First-principles data

compound, symmetry, case, theory, result, experiment
trigonal Ti7W6O30, #143, -, r2SCAN, volume 12 Å³ per atom, -
tetragonal RaNb2O3, #139, -, r2SCAN, computed electronic band gap 0.0 eV, -
monoclinic Cu(HSO4)2(011) surface, #14, -, r2SCAN+U+rVV10, ionisation energy 8.7 eV, -
orthorhombic Na2NiO3, #70, -, r2SCAN+U, total magnetic moment per atom 0.0 μB per atom, -
cubic CaCuGe3, #223, -, r2SCAN, formation enthalpy -0.2 eV per atom, -
PdPb2, I4/mcm, -, r2SCAN, formation enthalpy -0.2 eV per atom, -
monoclinic Sc3MoN4, #13, -, HSE06, computed electronic band gap 1.2 eV, -
tetragonal TiTa2Au, #129, -, r2SCAN, B0 177 GPa, -
hexagonal BaZr8Te9, #187, -, r2SCAN, formation enthalpy -1.1 eV per atom, -
ZnSc2Se4, Fd-3m, "temperature: 300, carriers: electrons, doping: 19", r2SCAN's bands with HSE06's correction to the gap (with spin-orbit coupling), computed band-gap energy (incl. SOC) 0.85 eV, "band gap 1.35 eV (powder, diffuse reflectance)"
tetragonal Zn5BeCl4, #82, -, r2SCAN, volume 20 Å³ per atom, -
Y4MgS7, C2/m, -, HSE06, computed direct gap Eg^dir 2.18 eV; computed band-gap energy (incl. SOC) 1.77 eV, -
orthorhombic TiTa6CrP8(110) surface, #35, spin-unpolarized, PBEsol, E_surf 2.5 J m⁻², -
monoclinic CsPd2As2(001) surface, #12, -, PBEsol, E_surf 0.3 J m⁻², -
tetragonal KPd2GaSe4, #129, -, HSE06, computed direct gap Eg^dir 1.36 eV; computed band-gap energy (incl. SOC) 1.05 eV; density 5.61 g/cm^3; energy relative to competing phases 82 meV per atom, -
NdGeC6, P6/mmm, (0001) surface, r2SCAN+D4, WF 3.3 eV, -